{"compound": "TlHfS2F", "space_group": "P21/m", "method": "r²SCAN", "V/N [Å^3/atom]": 23.7}
{"compound": "pyrophyllite dehydroxylate (Al2Si4O11)", "experimental value": "volume 13.02 Å³/atom (diffraction)", "method": "rev-vdW-DF2", "V/N [Å^3/atom]": 13.1}
{"compound": "tetragonal AlTa2O6", "space_group": "P42/mnm", "method": "r²SCAN", "V/N [Å^3/atom]": 10.7}
{"compound": "monoclinic Ge2ZrF8", "space_group": "C2/m", "method": "r2SCAN+rVV10", "V/N [Å^3/atom]": 15.1}
{"compound": "rhombohedral Al4Ni2IrRu", "space_group": "R-3m", "method": "MACE-MPA-0 (machine-learned potential)", "V/N [Å^3/atom]": 12.9}
{"compound": "cubic SbRh3", "space_group": "Pm-3m", "method": "r²SCAN", "V/N [Å^3/atom]": 15.2}
{"compound": "Pd3Si4", "space_group": "C2/m", "method": "PBEsol", "V/N [Å^3/atom]": 15.5}
{"compound": "CdSbO3", "space_group": "R3", "method": "r²SCAN", "V/N [Å^3/atom]": 13.5}
{"compound": "monoclinic Zn2Ag2La3Sr", "space_group": "Cm", "method": "PBEsol", "V/N [Å^3/atom]": 26.8}
{"compound": "tetragonal NdOI", "space_group": "P4/nmm", "method": "r2SCAN+D3(BJ)", "V/N [Å^3/atom]": 25.0}
{"compound": "orthorhombic HgCd2Se2Te", "space_group": "Imm2", "method": "HSE06", "V/N [Å^3/atom]": 31.1}
{"compound": "monoclinic AsP3Se6", "space_group": "Cm", "method": "rev-vdW-DF2", "V/N [Å^3/atom]": 22.6}
{"compound": "monoclinic SnZrSSe3", "space_group": "Pm", "method": "rev-vdW-DF2", "V/N [Å^3/atom]": 25.3}
{"compound": "tetragonal Cd2Hg", "space_group": "I4/mmm", "method": "PBEsol", "V/N [Å^3/atom]": 21.8}
{"compound": "scheelite-type LuPO4", "experimental value": "LuPO4 (I41/amd): volume 11.40 Å³/atom (diffraction)", "method": "r2SCAN+rVV10", "V/N [Å^3/atom]": 10.3}
{"compound": "tetragonal Zr2Si", "space_group": "I4/mmm", "experimental value": "Zr2Si (I4/mcm): volume 19.39 Å³/atom (diffraction)", "method": "r²SCAN", "V/N [Å^3/atom]": 19.5}
{"compound": "CsCdAs", "space_group": "P4/nmm", "method": "HSE06", "V/N [Å^3/atom]": 32.3}
{"compound": "orthorhombic Zr3N2", "space_group": "Immm", "method": "r2SCAN+SOC", "V/N [Å^3/atom]": 14.7}
{"compound": "cubic Co2W", "space_group": "Fd-3m", "method": "PBEsol", "V/N [Å^3/atom]": 11.6}
{"compound": "Nb11Mo", "space_group": "Cmmm", "method": "PBEsol", "V/N [Å^3/atom]": 17.3}
{"compound": "α-quartz SiO2", "experimental value": "volume 12.57 Å³/atom (diffraction)", "method": "PBEsol", "V/N [Å^3/atom]": 12.9}
{"compound": "orthorhombic NiTaSi", "space_group": "Pnma", "method": "SevenNet-l3i5 (machine-learned potential)", "V/N [Å^3/atom]": 13.5}
{"compound": "trigonal CoIr2Sc3", "space_group": "P-3m1", "method": "PBEsol", "V/N [Å^3/atom]": 15.8}
{"compound": "Ni6CoCu2In6", "space_group": "R-3", "method": "r²SCAN", "V/N [Å^3/atom]": 15.8}